DFT results

| Formula | Space group | Case | Theory | Remark | Result | experiment |
|---|---|---|---|---|---|---|
| InAl4N5 | I-4 | (100) surface, 10.6 Å film | hybrid DFT (HSE06) | - | calculated min. direct gap 2.059 eV | Al0.8In0.2N (alloy, P63mc): band gap = 4.24 eV (film, along c, 300 K, spectroscopic ellipsometry) |
| PdAu9Ag2 | No. 123 | V(Au) (q = 0) defect (site 3 of 4), supercell size: 24 atoms | optB86b-vdW | - | mean density of states in a window of roughly ±0.4 eV centred on E_F 0.302 states/eV per atom | - |
| MgRhNiIn | No. 216 | (1 1 0) surface plane, t_film = 6.6 Å | r2SCAN+rVV10 | - | work function 4.38 eV | - |
| CaCoPdGe2 | I-4m2 | (100) surface, 8.1 Å film | hybrid DFT (HSE06) | - | mean density of states in a window of roughly ±0.2 eV centred on E_F 0.347 states/eV per atom; spin polarisation in the vicinity of the Fermi level 30.60 %; maximum spin magnetic moment on a single atom 1.698 Bohr magnetons | - |
| Ba3SrIn2Ga2O10 | No. 1 | - | B3LYP | - | calculated electronic band gap 3.37 eV | - |
| TaVMo | No. 129 | (1 0 0) surface plane, t_film = 7.8 Å | DFT (r2SCAN) | - | mean density of states in a window of roughly ±0.2 eV centred on E_F 0.838 states/eV per atom | - |
| Tl2PdCl3Br | No. 38 | Zn(Tl) defect, 1/8 substitution | TASK | - | calculated largest gap near E_F 1.830 eV; calculated gap between the highest occupied and lowest unoccupied levels 0.000 eV | - |
| CaRhSb2 | No. 129 | (1 0 1) surface plane, t_film = 7.9 Å | PET-OMat-S (machine-learned potential) | - | surface formation energy 0.48 J m-2 | - |
| Ti3Al (trititanium aluminide) | No. 139 | B(i) (q = 0) defect, 36-atom cell, Ti-rich growth conditions | DFT (r2SCAN) | - | formation energy E_f -0.17 eV | - |
| V2RhPd2 | No. 139 | - | MACE-MPA-0 (machine-learned potential) | - | volume per atom 14.3 Å^3/atom | - |
| SrAl12 | No. 139 | V(Al) (q = 0) defect (site 3 of 3), supercell size: 52 atoms | HISS | - | mean density of states in a window of roughly ±0.4 eV centred on E_F 0.346 states/eV per atom | - |
| MgAg2TiSe4 | No. 82 | (1 0 0) surface plane, t_film = 11.8 Å | DFT (r2SCAN) | - | EA 4.51 eV | - |
| MgCdZn2S4 | No. 121 | - | DFT-PBEsol | - | conduction-band effective mass 0.18 mₑ | - |
| GdLa2O3 | - | (10-10) film, about 9 Å thick (on the ordered crystal's own axes), with Lu for the outermost La | hybrid DFT (HSE06) | - | mean density of states in a window of roughly ±0.2 eV centred on E_F 0.172 states/eV per atom; spin polarisation in the vicinity of the Fermi level -6.58 %; maximum spin magnetic moment on a single atom 7.014 Bohr magnetons | - |
| MgRhIn2 | Cmcm | (001) surface, 12.6 Å film | HSEsol | doubtful: it includes the strain energy of another functional's geometry | surface formation energy 1.18 J m-2 | - |
| Ge3P4 | No. 215 | In(Ge) defect, 1/24 substitution | vdW-DF-C09 | doubtful: it includes the strain energy of another functional's geometry | substitution energy 0.55 eV | - |
| SrPbSSe | No. 160 | - | DFT-PBEsol | - | calculated electronic band gap 1.51 eV | - |
| MgZr4Se8 | No. 12 | Te(Se) defect (site 1 of 3), 1/16 substitution | vdW-DF-C09 | doubtful: it includes the strain energy of another functional's geometry | substitution energy 0.92 eV | - |
| La4N2O3 | No. 12 | (0 1 0) surface plane, t_film = 7.3 Å | HSE12 | - | calculated electronic band gap 2.55 eV | - |
| ZrSn3S7Se | No. 6 | isolated sheet, 1 monolayer | GW (G₀W₀@PBE) | - | calculated min. direct gap 2.268 eV | - |
| YRuCu | C2/m | Ca substituting for Y, 1 in 12 | hybrid DFT (HSE06) | - | substitution energy 0.73 eV | - |
| 2H-tantalum diselenide | No. 194 | Nb(Ta) defect, 1/8 substitution | DFT (r2SCAN) | doubtful: it includes the strain energy of another functional's geometry | substitution energy -0.29 eV | - |
| ordered Ta0.5Nb0.5W2 | No. 2 | - | hybrid DFT (HSE06) | - | calculated electronic band gap 0.00 eV | - |
| Nb2IrRh | No. 123 | Ni(Rh) defect, with 12.5% nickel | r2SCAN+SOC | - | mean density of states in a window of roughly ±0.4 eV centred on E_F 0.791 states/eV per atom | - |